Calculated properties

PBE+D3(BJ) predicts that a sheet of Hf2ZrS6 [R-3] (2 layers) has an ionisation energy of 6.33 eV.
PBE+D3(BJ) predicts that the InLiTe2(11-20) surface [#156] (film thickness 4.5 Å) (remark: doubtful: it includes the strain energy of another functional's geometry) has an E_surf of 0.34 J m-2.
DFT (LDA) gives the Pd2Si(10-10) surface [#189] (film thickness 16.7 Å) a work function of 5.04 eV. Experiment gives Pd2Si (P-62m) a work function of 5.1 eV (approximate mid-value of reported values).
PET-OMAD-S (machine-learned potential) predicts that TiSiC2 [P63mc] has a ΔH_f of -0.07 eV atom⁻¹.
DFT-PBEsol predicts that Ta4Fe4Bi3Sb [P-43m] has a theoretical bandgap energy of 0.88 eV.
DFT-PBE gives NbTa5 [#10] a density of states at the Fermi energy of 1.245 states/eV per atom.
DFT-PBE gives bromine replacing iodine (BrI) (3-fold site) in Pd3YN2I2 [#9] (substituted fraction x = 1/8) a lattice constant a of 11.04 angstrom, a lattice parameter b of 11.51 angstrom, a c of 5.912 angstrom, a mean dopant–neighbour distance over the 2 closest atoms of 2.736 angstrom and a lattice volume change on a per-atom basis of -0.803 %.
SCAN gives a neutral aluminum-on-gallium antisite defect (AlGa) (site 2 of 2) in AlGa2As3 [#156] (24-atom supercell, elemental reference states) (remark: doubtful: it includes the strain energy of another functional's geometry) an E_f of -0.45 eV.
DFT-PBE gives the MgGeN2(11-20) surface [#166] (film thickness 4.4 Å) an EA of 4.12 eV.
DFT-r2SCAN gives the (100) surface of SrCaTi2O6 [I-42m] (8.2 Å film) an E_surf of 1.17 J m-2.
DFT (LDA) predicts that a two-dimensional crystal of PbBr2 [#62] (1L) has an EA of 4.60 eV.
DFT-PBEsol predicts that the ZnHg4CdSe6(010) surface [#8] (film thickness 19.2 Å) has an E_surf of 0.21 J m-2.
PBE+D3(BJ) gives a sheet of NbSe2 [P63/mmc] (2 layers) a work function of 5.56 eV. Measurements on NbSe2 (P63/mmc) find a work function of 5.9 eV.
DFT-PBEsol predicts that the CsC8(10-10) surface [#191] (film thickness 8.6 Å) has a density of states within about 0.2 eV of the Fermi energy of 0.523 states/eV per atom.
DFT-PBE gives the rhombohedral NbLiO3(11-20) surface [#161] (film thickness 10.4 Å) an ionisation energy of 6.66 eV.
optB86b-vdW predicts that a neutral missing oxygen atom (VO) in tetragonal SnO (+0.5% biaxial (001) strain, 32-atom supercell, O-rich conditions) (remark: doubtful: it includes the strain energy of another functional's geometry) has an E_f of 4.20 eV.
DFT-r2SCAN predicts that boron replacing silicon (BSi) in HfMgSi2O7 [#5] (substituted fraction x = 1/6) (remark: doubtful: it includes the strain energy of another functional's geometry) has an energy of substitution of 4.31 eV.
PW91 gives silicon replacing aluminum (SiAl) (next to 2 P and 2 Sb) in Al3PSb2 [#44] (6.67% Si-doped) (remark: doubtful) a cell spin magnetic moment of 0.250 Bohr magnetons and a maximum site-projected spin moment of 0.049 Bohr magnetons.
PBE+D3(BJ) predicts that LaI2 [#139] has a density of states within about 0.2 eV of the Fermi energy of 0.387 states/eV per atom and an average Fermi velocity of 4.501 10⁵ m/s.
PET-OMAD-S (machine-learned potential) gives aluminum replacing germanium (AlGe) (next to 5 Si, 2 Ta and 3 W) in WTaGe2Si2 [#38] (substituted fraction x = 1/12) an energy of substitution of -0.11 eV.
DFT-PBEsol gives ZnCuSrGe2 [#119] a ΔH_f of -0.41 eV atom⁻¹.
DFT-PBEsol gives a neutral Ge-on-Si antisite (site 3 of 4) in SnSi2Ge3 [Cm] (36-atom cell) a mean radial displacement of the defect's first coordination shell (positive outward) of 0.043 angstrom and a maximum atomic displacement in the host lattice of 0.048 angstrom.
DFT-PBE gives the monoclinic AlGaO3(100) surface (film thickness 17.5 Å) a theoretical lowest direct band-gap energy E_dir of 3.191 eV. As measured, AlGaO3 (alloy, R-3c) has a band gap of 6.45 eV (film, XPS energy-loss onset).
DFT-PBEsol gives MnFe2 [#164] (remark: not the ground state; doubtful) a lattice constant a of 2.426 angstrom and a c of 5.966 angstrom.